DFT results

- trigonal ordered W₀.₅Mo₀.₅S₀.₅Se₁.₅ (P3m1): r²SCAN+rVV10 calculated band gap 0.83 eV
- monoclinic Cl2 Cu1 H4 O2 (C2/m): r²SCAN (remark: not the ground state) D_calc 2.567 g/cc, mean distance to the closest neighbouring atom 1.349 angstrom [measured: Cl2 Cu1 H4 O2 (eriochalcite, orthorhombic, Pmna): density 2.51 g/cm³]
- hexagonal Fe1 Ga3 La1 (P6₃/mmc): GGA-PBE cell length a 6.340 angstrom, cell parameter along the c axis 5.512 angstrom
- trigonal MgSiN₂ (magnesium silicon nitride) (P3m1): GGA-PBE (remark: without LO-TO splitting) top zone-centre optical mode 1024 cm^-1 [measured: MgSiN2 (wurtzite-derived orthorhombic, Pna21): highest zone-centre phonon 1026 cm⁻¹ (powder, Raman)]
- rhombohedral C2 Nb1 V1 (R3m): PET-OMAD-S (machine-learned potential) enthalpy of formation 0.12 eV/atom
- ferroelectric sodium nitrite, -1.2% biaxial strain parallel to (100): GGA-PBEsol energy relative to the unstrained structure 1.068 meV atom⁻¹, average in-plane normal stress (+ tensile, − compressive) -0.804 GPa
- monoclinic ordered Si₀.₅Ge₀.₅ (Cm): PET-OMAD-S (machine-learned potential) volume 21.2 A^3/atom
- PdAu6AgIn2 (P3m1), at 2 GPa: SevenNet-l3i5 (machine-learned potential) volume 20.4 A^3/atom
- orthorhombic Ag2 Ni1 (Immm): LDA (remark: without LO-TO splitting) top zone-centre optical mode 217 cm^-1
- trigonal Bi1 Sb1 Te3 (P3m1), under 1 GPa: r²SCAN+D3(BJ) cell length a 4.311 angstrom, cell parameter along the c axis 30.55 angstrom, D_calc 7.228 g/cc, mean distance to the closest neighbouring atom 3.052 angstrom, minimum distance from Sb to its nearest neighbors 2.997 angstrom, longest Sb–neighbour distance in the first coordination sphere 3.155 angstrom
- orthorhombic Au2 In2 Sb1 Sn1 (Pmm2): GGA-PBEsol enthalpy of formation -0.15 eV/atom
- hexagonal Mo1 Re1 S8 W2 (P6̄m2), +2% biaxial strain parallel to (0001): PBE+D3(BJ) calculated band gap 0.00 eV
- monoclinic Bi1 Ge1 Sb3 Sn1 Te8 (Pm): GGA-PBEsol volume 30.1 A^3/atom
- tetradymite-type Sb2SeTe2 (R-3m), +0.8% biaxial strain in the (0001) plane: vdW-DF-C09 min. optical phonon freq. at Γ (imag. as negative) 43.78 cm^-1
- tetragonal ordered Cd₀.₅Zn₀.₅S (P4̄m2): GGA-PBE electron effective mass 0.14 m0
- cubic ordered Hf₀.₅Zr₀.₅C (Fd3̄m): GGA-PBEsol volume 12.5 A^3/atom
- HfTi2N2O (I4mm): LDA density of electronic states g(E) within roughly 0.2 eV on either side of the Fermi level 0.466 states/eV per atom
- ZrHfNbN3 (Imm2): GGA-PBEsol D_calc 9.988 g/cc, mean distance to the closest neighbouring atom 2.213 angstrom, cell length a 3.163 angstrom, unit cell dimension b 4.460 angstrom, cell parameter along the c axis 9.536 angstrom, mean Hf-site bond distance (CN = 6) 2.209 angstrom
- wurtzite gallium arsenide (P6₃mc), using the AlAs cell parameters: MACE-MPA-0 (machine-learned potential) shear modulus (VRH average) 32.57 GPa, Young's modulus (Voigt–Reuss–Hill average) 84.53 GPa, elastic tensor component C11 115.7 GPa, elastic tensor component C12 53.39 GPa, elastic tensor component C13 35.78 GPa, elastic tensor component C33 146.0 GPa [measured: unstrained GaAs (F-43m): shear modulus 46.6 GPa, Young's modulus 117 GPa]
- Ni2AlAs (Pmc21), -1% biaxial strain in the (010) plane: PET-OMat-S (machine-learned potential) volume 13.4 A^3/atom
- cubic zirconia (Fm3̄m): GGA-PBE (remark: without LO-TO splitting) top zone-centre optical mode 555 cm^-1 [measured: ZrO2 (monoclinic, P21/c): highest zone-centre phonon 753 cm⁻¹ (powder, Raman spectroscopy)]
- AgSbO3 (Fd-3m): GGA-PBEsol volume 13.6 A^3/atom [measured: volume 13.44 Å³/atom (298 K, diffraction)]
- Na2CoGaO4 (C2/m), +2.4% uniaxial strain along [010], other dimensions held: PET-OMat-S+D3(BJ) (machine-learned potential) (remark: without LO-TO splitting) top zone-centre optical mode 549 cm^-1
- tetragonal Cs1 F2 I1 Pb1 (P4/mmm): r²SCAN directional harmonic mean hole mass ⟨1/m_h*⟩⁻¹ 0.280 m0